DFT results

PBE+U gives Co2FeVO6 (P-1) a lattice constant a of 5.188 Å, a lattice constant b of 5.203 Å and a lattice constant c of 7.431 Å.

PET-OMat-S (machine-learned potential) gives LaInAs (I41md, No. 109) a shear modulus (Hill average) of 20.91 GPa, a Young's modulus (Hill average) of 54.07 GPa, an elastic constant C11 of 80.87 GPa, an elastic constant C12 of 26.45 GPa, an elastic constant C13 of 33.16 GPa and an elastic constant C33 of 50.87 GPa.

PBE+D3(BJ) predicts that AlB2N2P (Cm) (-0.5% uniaxial strain along [001]) has a volume of 12.5 Å³ per atom.

DFT-PBE predicts that FeMn3Zn4 (P4/mmm, No. 123) (under biaxial strain of +2% in the (001) plane) has a net magnetic moment of 1.34 μB per atom.

DFT-PBE gives CeRhIn5 (P4/mmm) (-1.2% biaxial strain in the (001) plane) a density of states within about 0.2 eV of the Fermi level of 0.985 states/eV per atom, a spin polarisation near the Fermi level of 48.33 %, a largest spin moment on one atom of 0.694 μB, an energy relative to the unstrained cell of 2.948 meV/atom and a mean in-plane stress, positive in tension of -1.551 GPa. In experiments on unstrained CeRhIn5 (tetragonal HoCoGa5-type, P4/mmm), the ordered moment is 0.54 μB (single crystal, for Ce, 1.5 K, unpolarized single-crystal neutron diffraction).

rev-vdW-DF2 gives Ge4ScBi3Te10 (Pm, No. 6) a formation energy of -0.31 eV per atom.

DFT-PBE predicts that clinopyroxene MgGeO3 (C2/c) (+3% uniaxial strain along [001]) has a mean electron effective mass of 0.34 electron masses.

DFT-PBE predicts that BaCaZr2O6 (Cmmm, No. 65) has an energy relative to the Amm2 structure of 4.87 meV/atom.

GFN1-xTB (tight binding) predicts that InGaPAs (R3m, No. 160) (under biaxial strain of +0.5% in the (0001) plane) has a lowest optical phonon at the zone centre (negative if imaginary) of 35.44 cm⁻¹.

MACE-MPA-0 (machine-learned potential) gives Mg2AsCl (R3m, No. 160) (remark: doubtful: it relaxed to a cell whose proportions differ from the given one's by over 8%) a lowest optical phonon at the zone centre (negative if imaginary) of 51.75 cm⁻¹.

SCAN predicts that hydrophilite (CaCl2) has a theoretical band gap of 6.07 eV. Experimentally, it has a band gap of 10.5 eV (single crystal, XPS and quantum yield).

DFT-HSE06 gives WMo2Si6 (C222) (+2% uniaxial strain along [100]) (remark: doubtful: the step to a band edge, which was taken from another method's bands, may not hold here) a theoretical band gap of 0.40 eV.